Calculated properties

| Crystal | Space group | System | lab value | Functional | Remark | Result |
|---|---|---|---|---|---|---|
| ScZrSnN | P-6m2 | - | - | r2SCAN | - | heat of formation -1.36 eV/atom |
| PdCu4In | F-43m | - | - | HSE06 | - | calculated band-gap energy 0.00 eV |
| C4H8N10S8 | P-1 | - | - | LDA | - | calculated band-gap energy 0.93 eV |
| MgLi3 | Pm-3m | - | - | PBEsol | doubtful | mean Fermi speed 7.441 10⁵ m/s |
| LaSiO | R-3m | - | - | HSE06 | - | V/N 20.0 A^3/atom |
| SnSi6C3Ge4 | Cm | under uniaxial strain of -1.5% in the [100] direction | - | PET-OMat-S (machine-learned potential) | - | V/N 16.6 A^3/atom |
| Co2CuIn2 | I4/mmm | under uniaxial strain of +1.2% in the [100] direction | - | r2SCAN | - | N(E) within ~0.2 eV of E_F 0.638 states/eV per atom; spin polarization near the Fermi level -66.64 %; highest spin magnetic moment among all atomic sites 1.768 μ_B |
| PtNi6Ge | P-6m2 | no spin | - | PBEsol | - | V/N 11.3 A^3/atom |
| La2YScO6 | P-6m2 | - | - | HSE06 | - | length of lattice vector a 6.051 Å; unit-cell edge length c 6.152 Å; ρ_calc 4.321 g cm⁻³; average distance from each atom to its closest neighbor 2.261 Å |
| Hf3TaS2Te5Se | Pm | ε_biax = -1.5% in the (010) plane | - | HSE06+D3(BJ) | - | calculated band-gap energy 0.00 eV |
| Co5Ni3Mn2 | Amm2 | - | - | SevenNet-l3i5 (machine-learned potential) | - | V/N 10.7 A^3/atom |
| LiZn2AlSe4 | I-4 | in the LiCd2AlSe4 lattice | - | HSE06 | - | electron effective mass m* 0.18 m0 |
| ZrTiNi2Ge4 | P4mm | - | - | r2SCAN | - | heat of formation -0.52 eV/atom |
| Magnéli phase V8O15 | - | under uniaxial strain of +1.5% in the [010] direction | - | HSE06 | doubtful | calculated band-gap energy 0.86 eV |
| GdVO4 | I4_1/amd | under uniaxial strain of +1.5% in the [110] direction | - | HSE06+BSE | doubtful | E_b^exc of the direct-exciton ground state 1.355 eV; refractive index at 589 nm including excitonic effects 2.148 |
| cubic perovskite KTaO3 | - | ε_biax = +1% in the (110) plane | unstrained KTaO3 (Pm-3m): smallest direct gap = 4.35 eV (single crystal, spectroscopic ellipsometry) | PBEsol | - | calculated direct band gap 2.623 eV |
| Re5FeCo4 | P4/mmm | - | - | PBEsol | doubtful | heat of formation 0.23 eV/atom |
| Fe3As2O8 | P-1 | ε_biax = -2% in the (001) plane | - | PBEsol | - | net magnetic moment μ 0.92 Bohr magnetons per atom |
| RhAlCu2 | Pmm2 | -1% biaxial strain in the (001) plane | - | optPBE-vdW | - | V/N 13.3 A^3/atom |
| Hf8Ni4As3P | Cm | +1.5% biaxial strain in the (001) plane, other dimensions held | - | SevenNet-l3i5 (machine-learned potential) | - | E(ε) − E(0) 7.886 meV atom⁻¹; average in-plane stress (tensile positive) 4.744 GPa |
| NaP3O8 | C2/m | - | - | SCAN+rVV10 | - | V/N 10.5 A^3/atom |
| Ti3Ru2Ir | I4/mmm | I4/mmm order with 56% unlike pairs | - | OFR2 | doubtful: it includes the strain energy of another functional's geometry | energy per atom referenced to the P4/mmm atomic arrangement -3.444 meV atom⁻¹ |
| Rb2Sc2Bi2S | I4/mmm | - | - | optB88-vdW | - | V/N 33.1 A^3/atom |
| KFeP | P4/nmm | external pressure of 1.5 GPa | - | r2SCAN | - | V/N 22.9 A^3/atom |
| YCuSnS3 | P2_1/m | +3% biaxial (001) strain at constant perpendicular cell length | - | PET-OMAD-S (machine-learned potential) | - | E(ε) − E(0) 10.76 meV atom⁻¹; average in-plane stress (tensile positive) 2.598 GPa |
| BaSrSbCl | R3m | - | - | PBEsol | - | V/N 35.7 A^3/atom |
| TaNiAgAl | F-43m | - | - | EAM (force field) | - | elastic stiffness c11 88.36 GPa; elastic stiffness c12 102.8 GPa; elastic stiffness c44 45.11 GPa |
| LiIO3 | P6_3 | under uniaxial strain of +1% in the [0001] direction | unstrained LiIO3 (P63): volume = 13.44 Å³/atom (diffraction) | MACE-MPA-0 (machine-learned potential) | - | V/N 14.0 A^3/atom |
| CuAg3Si2Se6 | P1 | external pressure of 4 GPa | - | HSE06 | - | calculated direct band gap 1.318 eV |
| Li5NCl2 | Immm | - | - | LAK | - | harmonic mean of the directional hole effective masses 3.447 m0 |
| NiIr2Se4 | C2/m | under uniaxial strain of -0.8% in the [001] direction | - | PBEsol+DMFT | - | max. long-lived d moment (PM state) 0.450 μ_B; largest instantaneous d-electron local moment 1.046 μ_B; ratio of the quasiparticle effective mass to the band mass 1.668 |
| Au2CuSb | P4/mmm | - | - | r2SCAN | - | N(E) within ~0.2 eV of E_F 0.321 states/eV per atom; mean Fermi speed 8.256 10⁵ m/s |